DFT results

LDA predicts that zincblende BP has a hole mass (harmonic mean over directions) of 0.284 m_e.

Stillinger-Weber (force field) gives ordered ZnS0.5Te0.5 (space group P3m1) (-2% biaxial strain in the (0001) plane) a volume of 23.8 Å³/atom.

PBEsol gives delafossite CuGaO2 (space group R-3m) (at 2.5 GPa) a lattice constant a of 2.954 Å, a lattice constant c of 17.11 Å, a density of 6.366 g/cm³, a mean distance to the nearest neighbour of 1.875 Å, a shortest distance from O to its first shell of neighbours of 1.838 Å and a longest distance from O to its first shell of neighbours of 1.984 Å. When CuGaO2 (R-3m) at ambient pressure is measured, the density is 6.034 g/cm³ (X-ray). When CuGaO2 (R-3m) at ambient pressure is measured, a = 3.028, c = 17.112 Å (diffraction).

PBE gives RuSe2 (space group P42/mnm) a density of states within about 0.2 eV of the Fermi level of 0.495 states/eV per atom.

PBEsol gives HfNbB2 (space group R-3m) a density of states within about 0.2 eV of the Fermi level of 0.371 states/eV per atom, a mean Fermi velocity of 6.461 10⁵ m/s, a shear modulus (Hill average) of 125.6 GPa, a Young's modulus (Hill average) of 314.7 GPa, an elastic constant C11 of 366.1 GPa and an elastic constant C12 of 118.1 GPa.

LDA predicts that Nb2HfC (space group P63/mmc) (remark: doubtful: it includes the strain energy of another functional's geometry) has a formation energy of -0.32 eV/atom.

PBE0 gives 2H-SiC (+0.8% biaxial strain in the (11-20) plane) a calculated band gap of 3.85 eV. Measurements on unstrained SiC (2H, P63mc) find a band gap of 3.2 eV.

GFN1-xTB (tight binding) predicts that c-BAs (+2.4% biaxial strain in the (111) plane, other dimensions held) has a hole mass (harmonic mean over directions) of 0.201 m_e, an energy relative to the unstrained cell of 18.16 meV/atom and a mean in-plane stress, positive in tension of 8.728 GPa.

PBEsol predicts that Rh3Cu (space group P-6m2) has a phonon-limited resistivity at 300 K of 13.1 μΩ cm.

PET-MAD-S 1.6 (machine-learned potential) gives TiRuAgGa (space group I-4m2) a lowest optical phonon at the zone centre (negative if imaginary) of 131.3 cm⁻¹.

r2SCAN+D3(BJ) gives TaNbCN (space group P3m1) a resistivity times mean free path, ρλ (in the basal plane) of 13.09 10⁻¹⁶ Ω m² and a resistivity times mean free path, ρλ (along c) of 9.014 10⁻¹⁶ Ω m².

PBEsol predicts that rocksalt HfC (+1.5% shear strain between [001] and [110]) has a lowest optical phonon at the zone centre (negative if imaginary) of 445.6 cm⁻¹, an electron-phonon coupling constant λ of 0.178 and an electrons' mean free path at 300 K of 23.98 nm.

HSE06@PBE predicts that Ga2AlP2N (space group I-4m2) has a calculated band gap of 1.47 eV.

LAK predicts that zincblende AlP (space group F-43m) (+2% uniaxial strain along [111]) has an energy relative to the unstrained cell of 4.359 meV/atom and a uniaxial stress, positive in tension of 3.371 GPa.

PBE gives rock-salt TaC (space group Fm-3m) (+1% biaxial strain in the (001) plane) a resistivity times mean free path, ρλ (in the basal plane) of 7.113 10⁻¹⁶ Ω m², a resistivity times mean free path, ρλ (along c) of 7.118 10⁻¹⁶ Ω m², an energy relative to the unstrained cell of 5.642 meV/atom and a mean in-plane stress, positive in tension of 7.972 GPa.

rigid-ion Morse (force field) predicts that ordered Mg0.5Zn0.5O (space group R-3m) (+1.5% biaxial strain in the (11-20) plane, other dimensions held) has an energy relative to the unstrained cell of 5.355 meV/atom and a mean in-plane stress, positive in tension of 5.924 GPa.

PBEsol gives Li2GeN2 (space group I4/mmm) (remark: without LO-TO splitting) a highest zone-center phonon frequency of 952 cm-1.

PBE predicts that wurtzite CdSe (at 2 GPa) has a hole mass (harmonic mean over directions) of 0.182 m_e. Experimentally, CdSe (P63mc) at ambient pressure has a hole mass of 0.6 m_e.

PET-MAD-S 1.6 (machine-learned potential) predicts that Li4SO (space group P4/mmm) has a volume of 11.4 Å³/atom.

LDA gives CaAl2Si2 (space group P-3m1) a volume of 20.1 Å³/atom. In experiments on it, the volume is 21.11 Å³/atom (diffraction).

PBEsol predicts that rocksalt BaSe (space group Fm-3m) (+1.5% biaxial strain in the (001) plane, other dimensions held) has a mean distance to the nearest neighbour of 3.279 Å, a shortest distance from Se to its first shell of neighbours of 3.279 Å and a longest distance from Se to its first shell of neighbours of 3.328 Å.

SevenNet-0 (machine-learned potential) gives BeZnS2 (space group P3m1) (+2% uniaxial strain along [0001], other dimensions held) an energy relative to the unstrained cell of 3.299 meV/atom and a uniaxial stress, positive in tension of 3.002 GPa.

PBE gives rutile-type OsO2 (at 7.5 GPa) a lowest optical phonon at the zone centre (negative if imaginary) of 152.9 cm⁻¹.

r²SCAN gives 2H-Si0.5Ge0.5 (-0.8% biaxial strain in the (0001) plane) a hole mass (harmonic mean over directions) of 0.189 m_e, an energy relative to the unstrained cell of 2.004 meV/atom and a mean in-plane stress, positive in tension of -1.772 GPa.